| formula | space group | system | theory | result | experimental value |
|---|---|---|---|---|---|
| Cs$_{2}$SnP$_{2}$Se$_{6}$ | P2$_{1}$/c | - | PBE0 | calculated minimum direct band gap 3.52 eV | band gap = 2.06 eV (monoclinic) |
| ZrCl$_{3}$ | P6$_{3}$/mcm | - | rev-vdW-DF2 | V/N 26.4 Å3/atom | ZrCl3 (C2/m): volume = 40.84 Å³/atom (diffraction) |
| CeCu₂Si₂ | I4/mmm | - | optB86b-vdW | aggregate shear modulus 75.6 GPa; Young's modulus (isotropic average) 187 GPa; polycrystalline Poisson's ratio ν 0.237; elastic tensor component C$_{11}$ 214 GPa; elastic tensor component C$_{12}$ 53.1 GPa; elastic tensor component C$_{13}$ 84.6 GPa | - |
| Pb$_{2}$O$_{3}$ | P2$_{1}$/c | on the r2SCAN structure | r2SCAN's gap plus its shift to 300 K, by r2SCAN's harmonic phonons, and in part a learned potential's expansion of a structure that it relaxed and DFT didn't | calculated bandgap 0.89 eV | - |
| Bi$_{4}$Ge$_{3}$O$_{12}$ | I-43d | - | vdW-DF2 | enthalpy of formation -1.60 eV/atom | - |
| Heusler Ni2HfAl | Fm-3m | - | revPBE+D3 | total magnetic moment per atom 0.00 μ_B/atom | - |
| Pb2VO2(SeO3)2Cl | P21 | - | vdW-DF3-opt2 | lattice parameter along the a axis 8.324 Å; b 5.307 Å; c-axis lattice parameter 10.647 Å; angle between the a and c axes 111.43 deg | a = 8.333, b = 5.317, c = 10.71 Å (single crystal, 293 K, single-crystal X-ray diffraction, on the paper's own axes) |
| α-MnSO$_{4}$ | - | - | B3LYP | Mn spin moment 4.23 μB | ordered moment = 4.8 μB (orthorhombic, for Mn, 4.2 K) |